Calculated properties

PET-OMAD-S (machine-learned potential) gives TaRh2Al5 (space group Cm) a formation enthalpy of -0.48 eV per atom.
HSE gives Nb3TiB2Sn2 (space group P3m1) (on the lattice of Nb3TiC2Sn2) a mean density of states in a window of roughly ±0.2 eV centred on EF of 0.371 states/eV per atom.
HSE predicts that InNb3N (space group No. 63) (remark: without LO-TO splitting) has a highest-frequency Γ mode without LO–TO splitting of 588 cm^-1.
LC-ωPBE gives La3O4At (space group P4/mmm) a theoretical band gap of 8.96 eV.
r²SCAN gives Ni4W3NbGe4 (space group No. 6) (+0.75% biaxial strain in the (001) plane) a largest Ni–ligand distance in the first coordination shell of 2.388 Å and a lattice strain perpendicular to the (001) planes of -0.795 %.
SevenNet-0 (machine-learned potential) gives Mn2Mo (space group P63/mmc) an elastic stiffness constant C44 of 38.57 GPa, a Poisson's ratio (Voigt–Reuss–Hill average) of 0.409, a longitudinal wave velocity of the polycrystalline aggregate of 5.586 km s⁻¹, an aggregate shear-wave velocity VS of 2.189 km s⁻¹ and an elastic Debye temperature θD of 319.4 K.
HSE gives AgHg2GaTe4 (space group I-4) a cell volume per atom of 33.0 A^3/atom.
GGA-PBEsol gives AlAg2NaCl6 (space group No. 146) an elastic Debye temperature θD of 198.4 K.
PBEsol+DMFT gives Ni3Pt2Co2 (space group No. 12) (+0.8% uniaxial strain along [010]) a largest lasting magnetic moment of any d shell in the paramagnetic regime of 1.180 Bohr magnetons, a max. d-shell μ_inst of 1.750 Bohr magnetons and a mass enhancement factor of 2.376.
r²SCAN predicts that CrNi2In (space group Pm-3m) (remark: doubtful: it includes the strain energy of another functional's geometry) has a formation enthalpy of 0.02 eV per atom.
r²SCAN predicts that Pb2AgCu3Te6 (space group No. 1) (+3% uniaxial strain along [001]) has a mean density of states in a window of roughly ±0.4 eV centred on EF of 0.523 states/eV per atom, a total energy per atom referenced to zero strain of 3.442 meV atom⁻¹ and a uniaxial stress (tension positive) of 1.121 GPa.
r²SCAN predicts that NbKO3 (space group No. 221) has a cell volume per atom of 12.8 A^3/atom. Experimentally, NbKO3 (P4mm) has a volume of 12.98 Å³/atom (diffraction).
HSE gives A15 Nb3Si (-1.5% biaxial strain in the (001) plane) a mean density of states in a window of roughly ±0.2 eV centred on EF of 0.737 states/eV per atom.
HSE gives Cr2HgO4 (space group No. 141) a theoretical min. direct gap of 3.336 eV and a maximum spin magnetic moment on a single atom of 2.481 Bohr magnetons. Measurements on Cr2HgO4 (Fd-3m) find an ordered moment of 1.74 μB (for Cr, assuming a single magnetic phase, at a low temperature, by neutron diffraction, on a polycrystal).
HSE gives NaTbSe2 (space group R-3m) (-3% biaxial strain in the (11-20) plane) a total magnetic moment per atom of 1.50 μB per atom.
GGA-PBEsol predicts that Zn2Pt2La (space group No. 123) has a minimum optical phonon frequency ω_min at the Γ point (imaginary modes negative) of 73.56 cm^-1.